Calculated properties

r²SCAN+D3(BJ) run on Li2PbPAs (P4mm) finished: electronic density of states near the Fermi level (within about 0.2 eV) = 0.378 states/eV per atom
revTPSS run on WMo6C7 (P-6m2), at 4 GPa finished: volume = 10.2 A^3/atom
DFT (PBEsol) run on Mn3Fe5 (Im-3m) finished: lattice parameter a = 5.554 Å, ρ_calc = 8.608 g cm⁻³, ⟨d_NN⟩ = 2.405 Å
PBE+D3(BJ) run on Hf2S2SeTe (Pm), -1.5% uniaxial strain along [010], other dimensions held finished: ⟨d_NN⟩ = 2.591 Å, shortest Te nearest-neighbour distance = 2.833 Å, longest Te bond length in the first coordination shell = 2.937 Å
DFT (PBEsol) run on YSc2N3 (Immm) finished: bulk modulus B_0 = 194 GPa
DFT (PBEsol) run on HfNb3O8 (Pmmm), +1.6% biaxial strain in the (001) plane, other dimensions held finished: electronic density of states near the Fermi level (within about 0.4 eV) = 0.486 states/eV per atom, E(ε) − E(0) = 10.59 meV/atom, mean in-plane stress σ_∥ (positive = tensile) = 8.988 GPa
r2SCAN meta-GGA run on HgFeAl4Se8 (F-43m) finished: largest single-site spin moment (m_max) = 3.422 μ_B
DFT (PBEsol) run on Nowotny–Juza lithium zinc phosphide, -0.5% uniaxial strain along [001] finished: static relative permittivity = 15.0; vs lab value: unstrained LiZnP (zincblende, F-43m): static permittivity 9.6
DFT (PBEsol) run on AlBAs2 (Cm) finished: volume = 18.8 A^3/atom
DFT (PBE) run on PbSi9 (I-4) finished: directionally averaged hole effective mass (harmonic mean) = 0.198 mₑ
PBE+D3(BJ) run on WSSe (P-3m1), +3% biaxial strain in the (0001) plane finished: lowest zone-center optical phonon frequency (negative if imaginary) = 25.11 cm⁻¹, average high-frequency dielectric constant = 12.76, directionally averaged long-wavelength refractive index = 3.572
revPBE run on Mn2AsBr (P3m1), at 4 GPa finished: DOS at the Fermi level = 0.583 states/eV per atom, mean carrier speed at the Fermi energy = 1.974 10⁵ m/s, largest single-site spin moment (m_max) = 3.277 μ_B
DFT (PBE) run on stannite copper manganese tin sulfide (I-42m) finished: electronic density of states near the Fermi level (within about 0.2 eV) = 0.121 states/eV per atom, spin polarisation near the Fermi level = 18.48 %, largest single-site spin moment (m_max) = 3.951 μ_B; vs lab value: ordered moment 4.28 μB (for Mn, at 2 K, by neutron diffraction, on a single crystal)
vdW-DF-cx run on MnPt3 (Pm-3m), on the lattice of MnNi3 finished: magnetic moment per atom = 0.93 Bohr magnetons per atom; vs lab value: unstrained MnPt3 (Cu3Au type, Pm-3m): saturation moment per atom 1.01 μB (0 K, ordered state)
LAK run on MnSe2O6 (P21/c), +3% uniaxial strain along [001], other dimensions held finished: directionally averaged hole effective mass (harmonic mean) = 3.083 mₑ, largest single-site spin moment (m_max) = 2.900 μ_B
r²SCAN+D3(BJ) run on AgAsSe2 (R-3m), at 0.5 GPa finished: volume = 20.8 A^3/atom; vs lab value: AgAsSe2 (R-3m) at ambient pressure: volume 22.54 Å³/atom (diffraction)
rev-vdW-DF2 run on SnMoSe4 (P3m1), at 4 GPa (remark: doubtful) finished: electronic density of states near the Fermi level (within about 0.2 eV) = 0.258 states/eV per atom
r2SCAN meta-GGA run on high quartz (silica), +3% uniaxial strain along [1-100] finished: uniaxial stress (tension positive) = 4.187 GPa
DFT (PBE) run on PtNiGe2 (Pmc21), +1% uniaxial strain along [100], other dimensions held finished: ⟨d_NN⟩ = 2.431 Å, shortest Pt nearest-neighbour distance = 2.473 Å, longest Pt bond length in the first coordination shell = 2.939 Å
r2SCAN meta-GGA run on Li2CrO3 (C2/c) finished: magnetic moment per atom = 0.33 Bohr magnetons per atom
PET-OMat-S (machine-learned potential) run on Mn6AuAlC2 (P4/mmm) finished: lowest zone-center optical phonon frequency (negative if imaginary) = 98.11 cm⁻¹
DFT (PBEsol) run on CdMnS2 (Cm) finished: volume = 22.3 A^3/atom
DFT (PBEsol) run on PbCdBr4, two-dimensional structure finished: electron affinity = 3.74 eV
DFT (PBE) run on Ta2NbWC4 (P-6m2) finished: volume = 11.3 A^3/atom